DFT results

Within r2SCAN meta-GGA, hexagonal manganese phosphide (No. 194) (remark: not the ground state) is found to have a volume per atom of 14.0 Å^3/atom. Experimentally, MnP (Pnma) has a volume of 12.34 Å³/atom (diffraction). orthorhombic ordered Ta₀.₇₅Nb₀.₂₅P (No. 47) was studied in DFT (PBEsol), where its formation energy from the elements equals -0.56 eV/atom. Within SevenNet-l3i5 (machine-learned potential), tetragonal LiRuSn₄ (No. 140) is found to have a volume per atom of 21.2 Å^3/atom. In the lab, it shows a volume of 20.43 Å³/atom (diffraction). monoclinic Cd₂ZnTe₃ (No. 8) was studied in HSE06@PBE, where its calculated direct gap E_g,dir equals 1.309 eV. In5AlAs6 (P3m1) (-0.75% biaxial strain in the (0001) plane) was studied in DFT-LDA, where its cell parameter a equals 4.192 Å, its c-axis length equals 20.79 Å, its ρ equals 5.514 g/cm³, its average distance from each atom to its closest neighbor equals 2.559 Å, its shortest In–neighbor distance in the first coordination shell equals 2.588 Å and its longest center-to-vertex distance in the In coordination polyhedron equals 2.623 Å. trigonal PbSi₅C₆ (No. 156) was studied in GFN1-xTB (tight binding) (remark: without LO-TO splitting), where its maximum zone-center phonon frequency (no LO-TO splitting) equals 881 cm^-1. hexagonal Ta₂Nb₂CN₃ (No. 187) was studied in DFT (PBE), where its volume per atom equals 11.1 Å^3/atom. trigonal Al₆AsSb₅ (No. 156) was studied in SevenNet-0 (machine-learned potential), where its volume per atom equals 29.1 Å^3/atom. tetragonal magnesium gallate (No. 139) was studied in DFT (PBE), where its formation energy from the elements equals -1.25 eV/atom. Within RPBE, tetragonal Li₂Be₂CTe (No. 99) is found to have a density of states within about 0.2 eV of the Fermi energy of 0.165 states/eV per atom. monoclinic LiCrS₂ (No. 12) was studied in MACE-MPA-0 (machine-learned potential), where its volume per atom equals 16.0 Å^3/atom. Experimentally, LiCrS2 (P-3m1) has a volume of 15.57 Å³/atom (diffraction). Within DFT-LDA, rhombohedral Sb₂Se₂Te (No. 166) ((0001) biaxial strain, ε = +1%) is found to have an E_strain of 1.300 meV atom⁻¹ and an average in-plane stress (tensile positive) of 0.852 GPa.